CaZnO2 in P-4m2, +1.5% biaxial strain in the (001) plane, other dimensions held / RPBE+D3+U / calculated band-gap energy: 1.6 eV
B20 iron monosilicide, under 16 GPa / GW (G₀W₀@PBE) (remark: doubtful: the step to a band edge, which was taken from another method's bands, may not hold here) / calculated band-gap energy: 0.2 eV; vs lab value: FeSi (B20, P213) at ambient pressure: band gap = 0.06 eV (approximate value)
Cd₃HgZn₂Te₆ in Cm, No. 8 / HSE06@PBE / calculated band-gap energy: 1.1 eV
GaAlNP in P3m1, +2% uniaxial strain along [0001] / DFT (LDA) / calculated band-gap energy: 0.0 eV
CsKSnCl6 in I-4m2 / DFT (LDA) / calculated band-gap energy: 2.2 eV
copper aluminum ditelluride, 2D form, +1.5% in-plane uniaxial strain perpendicular to the shortest lattice vector / PW91 / calculated band-gap energy: 0.8 eV
BiInSe₂Te, 2D form / DFT-HSE06 / calculated band-gap energy: 0.2 eV
wurtzite GaN in P63mc, -1% biaxial strain in the (0001) plane / GW (G₀W₀@PBE) / calculated band-gap energy: 3.2 eV; vs lab value: unstrained GaN (wurtzite, P63mc): band gap = 3.4 eV (optical)
ordered Cs₀.₅K₀.₅Cl in R3̄m, No. 166, ε_biax = +0.5% in the (0001) plane / PBE0@PBE / calculated band-gap energy: 7.1 eV
strontium oxide in P6₃/mmc, No. 194, starting prototype: wurtzite / PBE0@PBE / calculated band-gap energy: 4.9 eV; vs lab value: SrO (Fm-3m): band gap = 5.8 eV
LaAg₂ in Imma, No. 74, ε_biax = +2% in the (010) plane / DFT-r2SCAN / calculated band-gap energy: 0.0 eV
CsTlCl3 in Fm-3m, +2% uniaxial strain along [111] / DFT-r2SCAN / calculated band-gap energy: 1.2 eV; vs lab value: unstrained CsTlCl3 (perovskite): optical gap = 2.5 eV (approximate)
TlAlO₂ in Fd3̄m, No. 227 / HSE06@PBE / calculated band-gap energy: 3.6 eV
ordered Sn₁.₅GeSi₀.₅N₄ in Pm, No. 6 / DFT-r2SCAN / calculated band-gap energy: 1.5 eV
Ta₃SbO₁₀ in Pm, No. 6, uniaxial strain ∥ [010]: +1.5% / HSE06@PBE / calculated band-gap energy: 2.4 eV
beta-gallium selenide / HSE06@PBE / calculated band-gap energy: 1.6 eV; vs lab value: band gap = 2.09 eV (hexagonal)
MoSnSe₄ in P6̄m2, No. 187 / rev-vdW-DF2 / calculated band-gap energy: 0.0 eV
yttrium chloride, 2D form / HSE06@PBE / calculated band-gap energy: 6.7 eV
ordered LiTa₀.₅Nb₀.₅O₃ in R3̄, No. 148, [0001] axis strained by +2.4%, remaining dimensions unchanged / HSE06@PBE / calculated band-gap energy: 4.8 eV
ilmenite-type MgSnO3 in R-3 / HSE06@PBE / calculated band-gap energy: 4.4 eV; vs lab value: MgSnO3 (phase not stated): optical gap = 3.38 eV (film, direct allowed, spray-deposited from 1:1 Mg:Sn solution, annealed at 500 C, Tauc plot)
TiGe₂O₆ in C222, No. 21, under 2.5 GPa / DFT-PBEsol / calculated band-gap energy: 4.2 eV
ordered GeS₀.₂₅Se₀.₇₅ in Pm, No. 6, ε_biax = -0.5% in the (001) plane / HSE06@PBE / calculated band-gap energy: 1.2 eV; vs lab value: GeS0.25Se0.75 (alloy, Pnma): band gap = 1.27 eV (nanostructure, diffuse reflectance)
NbMoN₂ in P3̄m1, No. 164 / DFT-HSE06 / calculated band-gap energy: 0.0 eV
calcium sulfate in F4̄3m, No. 216, uniaxial strain ∥ [111]: -2% / DFT-HSE06 / calculated band-gap energy: 6.6 eV
Ta5Cr3Al2C6 in P3m1, -1.5% biaxial strain in the (0001) plane / DFT-PBE / calculated band-gap energy: 0.0 eV
ordered W₀.₅Mo₀.₅Te₂ in Pmn2₁, No. 31 / DFT-HSE06 / calculated band-gap energy: 0.0 eV
chalcopyrite copper indium diselenide in I4̄2d, No. 122, ε_biax = +0.8% in the (100) plane / DFT (LDA) / calculated band-gap energy: 0.0 eV; vs lab value: unstrained CuInSe2 (chalcopyrite, I-42d): band gap = 1.04 eV (single crystal, 300 K, spectroscopic ellipsometry)
In₄Ga₂P₃As₃ in Cm, No. 8, ε_biax = -3% in the (001) plane / DFT (LDA) / calculated band-gap energy: 0.2 eV
MoAsBr in R3m, at 1 GPa / DFT-PBE / calculated band-gap energy: 0.4 eV
Nb2SC in Imm2 / DFT-PBEsol / calculated band-gap energy: 0.0 eV; vs lab value: Nb2SC (Tm2SC type): band gap = 0 eV (a metal, no gap)
TiWCo4 in F-43m, -1% uniaxial strain along [110] / DFT-PBE / calculated band-gap energy: 0.0 eV
Pb₃SO₆ in P2₁/m, No. 11 / HSE06@PBE / calculated band-gap energy: 3.8 eV